Computed values

Experiment gives AlPS4 (P222) a volume of 23.99 Å³/atom (diffraction). Calculations on orthorhombic AlPS4 (aluminum thiophosphate) (P222) with r²SCAN+D4 yield a mean atomic volume of 25.6 A^3/atom.

Calculations on orthorhombic CaSbS2Br (Pnma) with r²SCAN+rVV10 yield a mean atomic volume of 25.2 A^3/atom.

As measured, SrGa2Te4 (Cccm) has a volume of 32.54 Å³/atom (diffraction). With HSE06, we obtain for tetragonal SrGa2Te4 (I-4) a mean atomic volume of 35.2 A^3/atom.

Calculations on orthorhombic KWSbO6 (Ima2) with r2SCAN yield a mean atomic volume of 15.2 A^3/atom.

Experimentally, TlSbS2 (P-1) has a volume of 26.66 Å³/atom (diffraction). Calculations on TlSbS2 (P21/m) with HSE06 yield a mean atomic volume of 27.2 A^3/atom.

Calculations on tetragonal BaMg2Ga2N4 (P4/m) with r2SCAN yield a mean atomic volume of 13.4 A^3/atom.

As measured, AgSbS2 (C2/c) has a volume of 23.17 Å³/atom (diffraction). Calculations on AgSbS2 (P21/m) with r²SCAN+rVV10 yield a mean atomic volume of 22.0 A^3/atom.

With r2SCAN, we obtain for PaBC (Cmcm) a mean atomic volume of 12.8 A^3/atom.